Compound  Space group  Case  Theory  Remark  Magnetic moment per atom [Bohr magnetons per atom]  experiment
tetragonal CrCoNi2  P4/mmm  -  LDA (VWN)  -  0.30  -
hexagonal cobalt(0001) surface  P6/mmm  11.2 Å thick film  DFT-PBEsol  -  1.65  -
monoclinic ZrVS4  Pc  -  DFT-r2SCAN  -  0.17  -
orthorhombic Fe3Co4  Fmmm  -  DFT-PBEsol  -  1.94  -
Fe5CoNi4  -  thin (110)-oriented layer, thickness ≈ 8 Å, indexed as {310} in the underlying tetragonal cell  DFT-HSE06  -  2.07  -
monoclinic VTaO4(010) surface  P2_1/c  7.0 Å thick film  DFT (LDA)  -  0.29  -
orthorhombic CsRbNiCl5  Imm2  -  SOGGA  -  0.12  -
hexagonal FeCoPt(11-20) surface  P-6m2  4.1 Å thick film  rev-vdW-DF2+SOC  -  1.73  -
FeTlO3  R-3  -  SCAN  not the ground state  0.57  -
tetragonal FePt2  I4_1/amd  -  HISS  -  1.28  -
rhombohedral Rh4Co(11-20) surface  R-3m  4.0 Å thick film  DFT-r2SCAN  doubtful  0.67  -
rhombohedral CoPdNi3(11-20) surface  R3m  5.1 Å thick film  DFT (LDA)  -  0.85  -
monoclinic Ta4Nb4Cr12Co3Ni  C2/m  -  DFT-PBEsol  -  0.08  -
MnZnF4  P21/c  (010) surface, 9.6 Å film  SOGGA  not the ground state  0.83  -
rhombohedral KHoS2  R-3m  -  HLE16  not the ground state  1.00  -
monoclinic NbMoHfTiO8  P2  -  LAK  -  0.25  -
SrAgCrTe3  P21/m  -  DFT-HSE06  -  0.50  -
MnAuO3  P21/m  (100) surface, 4.4 Å film  DFT-r2SCAN  not the ground state  0.80  -
FeCoNi  -  thin (001)-oriented layer, ≈11-Å-thick layer, indices in the ordered crystal's lattice basis  DFT-HSE06  -  1.91  -
TbNi2Ge2  I4/mmm  -  DFT-HSE06  -  1.23  -
SrCoAsO6  P312  (11-20) surface, 4.9 Å film  r²SCAN+rVV10  -  0.22  -
monoclinic NiPt  P2/m  -  DFT-r2SCAN  -  0.59  Ni0.5Pt0.5 (alloy, Fm-3m): saturation moment per atom 0.22 μB (average moment per atom)
trigonal Ni2H(10-10) surface  P-3m1  10.9 Å thick film  DFT-r2SCAN  -  0.31  -
CoNi3Cu2  Pmn21  (100) surface, 4.9 Å film  HSE03  -  0.78  -